First-principles data

Zr4S7Se [Cm]; PET-OMat-S+D3(BJ) (machine-learned potential); atomic volume 22.2 Å³ per atom
WMoTe4 [Pmn21]; rev-vdW-DF2; atomic volume 25.9 Å³ per atom
Cs2ScCoBr6 [P-3m1]; r2SCAN; atomic volume 32.0 Å³ per atom
SbSe2 [P-3m1]; rev-vdW-DF2; atomic volume 25.8 Å³ per atom
HfTiNiSi2 [Pmc21]; HISS; atomic volume 14.4 Å³ per atom
Sn2Cd6TeSSe6 [Amm2]; PET-OMAD-S (machine-learned potential); atomic volume 23.4 Å³ per atom
Zr4ZnInC2 [P-6m2]; r2SCAN+D3(BJ); atomic volume 17.5 Å³ per atom
CdHg4Te5 [Imm2]; r2SCAN; atomic volume 35.5 Å³ per atom
Ba4Sn3TeS12 [Pm]; PET-OMat-S (machine-learned potential); atomic volume 27.2 Å³ per atom
BaAl2Se4 [Cccm]; PBEsol; atomic volume 28.1 Å³ per atom
MgCd3S4 [P-43m]; TM; atomic volume 24.4 Å³ per atom
KICl2 [P63/mmc]; PBEsol; atomic volume 40.6 Å³ per atom; vs expt.: KICl2 (P21/c): volume 33.47 Å³/atom (diffraction)
Ti2TaNb3Mo10 [Pmmm]; MACE-MPA-0 (machine-learned potential); atomic volume 16.4 Å³ per atom
Zr2RuGa3 [P63/mmc]; PBEsol; atomic volume 16.4 Å³ per atom
Zr2CoGa3 [P63/mmc]; PBEsol; atomic volume 15.6 Å³ per atom
Rb2Na3Br5 [C2/m]; r2SCAN+D3(BJ)-ATM; atomic volume 31.9 Å³ per atom
Ir2ZnAl [Fm-3m]; r2SCAN+SOC; atomic volume 13.4 Å³ per atom
KGaSe2 [C2/c]; HSE06; atomic volume 31.2 Å³ per atom
strontium titanate (SrTiO3) [Amm2]; PBEsol; atomic volume 11.8 Å³ per atom; vs expt.: SrTiO3 (Pm-3m): volume 11.91 Å³/atom (diffraction)
PdNb2S2Se4 [C2/m]; r2SCAN+rVV10; atomic volume 21.2 Å³ per atom
Zr2PtNiGe4 [Pm]; PBEsol; atomic volume 17.0 Å³ per atom
Rh2SnPb3 [Fmm2]; r2SCAN; atomic volume 21.6 Å³ per atom
Ta3W4Mo2 [P-3m1]; vdW-DF-C09; atomic volume 16.3 Å³ per atom
ScAu2Zn [Fm-3m]; PBEsol; atomic volume 17.0 Å³ per atom